First-principles data

| crystal | space group | method | remark | result | experimental value |
|---|---|---|---|---|---|
| rock-salt GeSe | - | LDA | - | atomic volume 21.1 Å^3/atom | GeSe (Pnma): volume = 22.91 Å³/atom (diffraction) |
| ordered Ta0.5Nb0.5C | #123 | GGA-PBEsol | without LO-TO splitting | highest Γ-point phonon frequency 612 1/cm | - |
| CoIrNi2Si4 | #6 | GGA-PBE | doubtful: it includes the strain energy of another functional's geometry | formation enthalpy -0.53 eV atom⁻¹ | - |
| CoNi2B3 | Cmcm | GGA-PBE | - | density of states within about 0.4 eV of the Fermi energy 0.419 states/eV per atom; ΔE relative to the Amm2 configuration 0.887 meV per atom | - |